Computed values

formula; space group; case; theory; remark; result; lab value
Ni4Co4CN; P4/mmm; -; MACE-MPA-0 (machine-learned potential); -; cell volume per atom 10.2 A^3/atom; -
antifluorite beryllium carbide; -; (110) biaxial strain, ε∥ = +2.4%, ε⊥ = 0; GW (G0W0 from LDA); -; theoretical min. direct gap 4.944 eV; -
ordered In0.5Ga0.5Te; I4/mcm; +3.6% isotropic strain within the (001) plane; CHGNet 0.3.0 (machine-learned potential); -; lowest optical-branch frequency at the BZ center (negative for an imaginary mode) -27.64 cm⁻¹; -
dicopper antimonide; P4/nmm; -1.5% isotropic strain within the (001) plane; r²SCAN; -; cell volume per atom 15.9 A^3/atom; unstrained Cu2Sb (P4/nmm): volume = 16.28 Å³/atom (diffraction)
WMoS3Se; P3m1; -; GGA-PBE; doubtful: it includes the strain energy of another functional's geometry; formation energy from the elements -0.78 eV per atom; -
antiperovskite Mn3AlC; -; fixed Mn3ZnC cell; GGA-PBE; doubtful; mean density of states in a window of roughly ±0.2 eV centred on EF 0.912 states/eV per atom; -
PbF4; I4/mmm; on the lattice of SnF4; PBE+D3(BJ); -; "lowest optical-branch frequency at the BZ center (negative for an imaginary mode) 19.40 cm⁻¹; average ε∞ 3.010; mean long-wavelength refractive index 1.735"; -
α-tungsten; -; -; r²SCAN; -; K0 332 GPa; bulk modulus = 323.2 GPa (298 K, isothermal)
Co6FeNi7; P4/mmm; -; PET-OMat-S (machine-learned potential); -; "c11 142.6 GPa; c12 249.6 GPa; c13 134.5 GPa; c33 316.0 GPa; c44 114.4 GPa"; -
ScGe2SbSe5; P3m1; -; LDA; doubtful: it includes the strain energy of another functional's geometry; formation energy from the elements -0.63 eV per atom; -
LaLuF6; P2/m; +1.6% [010] uniaxial strain; GGA-PBE; -; theoretical band gap 6.47 eV; -
indium sesquioxide; R-3; under +5.4% shear between [0001] and [11-20]; r²SCAN; -; me* 0.21 mₑ; unstrained In2O3 (cubic, Ia-3): electron mass = 0.3 m_e
CsNiSnO4; P21; -; PBE+U; -; maximum spin magnetic moment on a single atom 2.100 μB; -
InTe; Fm-3m; at 1 GPa; r²SCAN; -; "a-axis length 6.188 Å; calculated density 6.795 g/cm³; mean nearest-neighbour distance 3.094 Å; shortest Te nearest-neighbour distance 3.094 Å; distance from Te to its farthest first-shell neighbor 3.094 Å; relative change in volume ΔV/V0 -2.084 %"; "InTe (Fm-3m) at ambient pressure: a = 6.177 Å (298 K); InTe (I4/mcm) at ambient pressure: density = 6.29 g/cm³ (298 K)"
zinc-blende BeSe; F-43m; -; GGA-PBEsol; -; cell volume per atom 16.9 A^3/atom; -
NaAg2; Fd-3m; P = 2.5 GPa; PW91; -; cell volume per atom 20.4 A^3/atom; NaAg2 (Fd-3m) at ambient pressure: volume = 20.72 Å³/atom (diffraction)
brookite TiO2; Pbca; -; r²SCAN; -; theoretical min. direct gap 2.838 eV; band gap = 3.0 eV (brookite)
LuSc2N3; Immm; -; GGA-PBE; -; K0 188 GPa; -
GaSbO4; P3121; -; GGA-PBE; -; me* 0.41 mₑ; -
La2MnZn4Pb; Cmcm; -; GGA-PBE; -; "a-axis length 4.557 Å; lattice constant b 16.96 Å; lattice parameter c 9.309 Å"; -
ordered CoNiGe0.75Si1.25; Pm; -; MACE-MPA-0 (machine-learned potential); -; lowest optical-branch frequency at the BZ center (negative for an imaginary mode) 111.8 cm⁻¹; -
ScTaSb2Cl2; P2/m; P = 4 GPa; PBE+D3(BJ); -; cell volume per atom 21.2 A^3/atom; -
dolomite (CaMgC2O6); -; -; GGA-PBEsol; -; "calculated density 2.882 g/cm³; mean nearest-neighbour distance 1.480 Å; a-axis length 4.818 Å; lattice parameter c 15.85 Å; average Mg-site bond length (6 nearest neighbors) 2.080 Å"; density = 2.85 g/cm³ (dolomite, 298 K), a = 4.808, c = 16.01 Å (dolomite, hexagonal axes)
ordered In0.5Ga0.5Se; -; freestanding sheet, biaxially strained in plane by +1.5%; GGA-PBEsol; -; theoretical band gap 1.38 eV; -